First-principles data

Crystal & Symmetry & System & Method & Remark & Result & observed \\
\hline
GeSe & - & sheet & GGA-PBEsol & - & ionization energy 4.3 eV & - \\
ScBN$_2$ & No. 156 & - & rSCAN & - & hole effective mass (harmonic mean over directions) 0.659 mₑ & - \\
FePtPdNi & Cmmm & +1.5% biaxial strain in the (001) plane & GGA-PBE & - & density of electronic states g(E) within roughly 0.2 eV on either side of the Fermi level 0.994 states/eV per atom; near-E$_F$ spin polarization -50.14 %; highest spin moment of any atom 3.053 Bohr magnetons; energy difference ΔE with respect to the unstrained lattice 5.970 meV per atom; mean biaxial stress (tension positive) 4.872 GPa & - \\
3R-NbS$_2$ & - & - & optB88-vdW & - & electronic DOS g(E$_F$) 0.990 states/eV per atom; ⟨v$_F$⟩ 2.318 10⁵ m/s & - \\
Ba2PbZr3O9 & P4/mmm & - & GGA-PBE & doubtful & E$_{form}$ -3.0 eV atom⁻¹ & - \\
CoAgNi & No. 156 & - & rev-vdW-DF2 & doubtful & mean atomic volume 13 Å³ per atom & - \\
InNaO & P4/mmm & +0.75% biaxial strain in the (001) plane & PBE+SOC & - & density of electronic states g(E) within roughly 0.2 eV on either side of the Fermi level 0.221 states/eV per atom; ⟨v$_F$⟩ 5.141 10⁵ m/s & - \\
ordered Hf$_{0.8}$Zr$_{0.2}$N & No. 166 & (010) in-plane biaxial strain of +3%, no out-of-plane cell relaxation & GGA-PBEsol & - & calculated VBM–CBM gap 0.0 eV & - \\
Pb$_3$S$_2$Se & No. 164 & - & WC & - & calculated VBM–CBM gap 0.2 eV & - \\
In2NP & Pmc21 & - & PBE+D4 & - & bulk elastic modulus 88 GPa & - \\
Mg$_2$PBr & No. 160 & - & r²SCAN+rVV10 & doubtful & hole effective mass (harmonic mean over directions) 0.467 mₑ & - \\
Pb$_2$TiMnO$_6$ & No. 123 & (001) in-plane biaxial strain of +2%, no out-of-plane cell relaxation & GGA-PBE & - & highest spin moment of any atom 2.799 Bohr magnetons; energy difference ΔE with respect to the unstrained lattice 10.23 meV per atom; mean biaxial stress (tension positive) 6.782 GPa & - \\
HfGe$_2$Si$_3$N$_8$ & No. 6 & (100) in-plane biaxial strain of +1.6% & HSE06@PBE & - & calculated VBM–CBM gap 4.1 eV & - \\
YZnPb & No. 74 & - & GGA-PBE & - & density of electronic states g(E) within roughly 0.2 eV on either side of the Fermi level 0.723 states/eV per atom & - \\
Li3Sb & Fm-3m & - & GLLB-SC & - & electron effective mass 0.36 mₑ & - \\
In$_2$GaP$_2$Bi & No. 156 & (0001) in-plane biaxial strain of -1.5% & GGA-PBEsol & - & density of electronic states g(E) within roughly 0.2 eV on either side of the Fermi level 0.054 states/eV per atom; energy difference ΔE with respect to the unstrained lattice 4.852 meV per atom; mean biaxial stress (tension positive) -1.875 GPa & - \\
tetradymite-type Sb2SeTe2 & R-3m & +3% biaxial strain in the (0001) plane & r²SCAN+rVV10 & - & calculated VBM–CBM gap 0.0 eV & unstrained Sb2SeTe2 (R-3m): band gap 0.34 eV (296 K, optical transmission) \\
fcc Ir & - & - & GGA-PBE & - & mean atomic volume 14 Å³ per atom & volume 14.15 Å³/atom (diffraction) \\
ordered Cd$_{0.5}$Zn$_{0.5}$Te & No. 160 & +2% axial strain in the [11$\bar{2}$0] direction & bond-order (force field) & - & mean atomic volume 31 Å³ per atom & - \\
Sn$_2$Si$_2$CGe$_3$ & No. 160 & (0001) in-plane biaxial strain of -3%, no out-of-plane cell relaxation & GGA-PBEsol & - & density of electronic states g(E) within roughly 0.2 eV on either side of the Fermi level 0.130 states/eV per atom; energy difference ΔE with respect to the unstrained lattice 23.93 meV per atom; mean biaxial stress (tension positive) -6.187 GPa & - \\
wurtzite BN & - & - & GGA-PBE & without LO-TO splitting & ω$_{max}$(Γ) 1110 cm⁻¹ & BN (hexagonal, AA' stacking, P63/mmc): highest zone-centre phonon 1366 cm⁻¹ (Raman spectroscopy) \\
PtNi$_3$GeSi & No. 156 & - & PET-OMat-S (machine-learned potential) & - & bulk elastic modulus 193 GPa & - \\
TiSiO$_4$ & No. 216 & pressurized to 1.5 GPa & GGA-PBEsol & - & calculated VBM–CBM gap 4.2 eV & - \\
Mg$_3$TeO$_6$ & No. 148 & - & GGA-PBEsol & - & volumetric mass density 4.442 g/cm³; average nearest-neighbor distance ⟨d$_{NN}$⟩ 1.961 Å; lattice parameter a 8.610 Å; unit-cell edge length c 10.36 Å; avg. NN distance at the Mg site (6 neighbors) 2.122 Å & density 4.47 g/cm³ (rhombohedral Mg3TeO6 type, X-ray density), a = 8.615, c = 10.315 Å (single crystal, X-ray diffraction) \\
MnTe$_2$ & No. 205 & - & DFT-LDA & - & density of electronic states g(E) within roughly 0.4 eV on either side of the Fermi level 0.943 states/eV per atom; near-E$_F$ spin polarization -79.67 %; highest spin moment of any atom 1.119 Bohr magnetons & ordered moment 4.28 μB (for Mn, at 4 K) \\
IrMoO$_4$ & No. 65 & - & GGA-PBE & not the ground state; without LO-TO splitting & ω$_{max}$(Γ) 662 cm⁻¹ & - \\
AlAsO4 & I-4 & - & GW (G₀W₀@PBE) & - & calculated VBM–CBM gap 7.7 eV & - \\
CaPbHf$_2$O$_6$ & No. 25 & - & GGA-PBEsol & - & E$_{form}$ -2.9 eV atom⁻¹ & - \\
ordered Sn$_{0.25}$Si$_{0.75}$ & No. 5 & - & GFN1-xTB (tight binding) & - & mean atomic volume 20 Å³ per atom & - \\
sphalerite ZnSe & - & uniaxial strain ∥ [110]: +2.4%, transverse dimensions constant & GGA-PBEsol & - & electron effective mass 0.09 mₑ & unstrained ZnSe (F-43m): electron mass 0.14 m_e (298 K) \\
SrZrO3 & Imma & on the lattice of SrRuO3 & GGA-PBE & - & calculated VBM–CBM gap 3.9 eV & - \\
LiSn$_3$O$_4$ & No. 65 & pressurized to 20 GPa & GGA-PBE & - & lattice parameter a 6.673 Å; unit cell dimension b 9.011 Å; unit-cell edge length c 3.278 Å; volumetric mass density 7.196 g/cm³; average nearest-neighbor distance ⟨d$_{NN}$⟩ 2.192 Å; average Sn-site bond length (first coordination sphere) 2.356 Å & - \\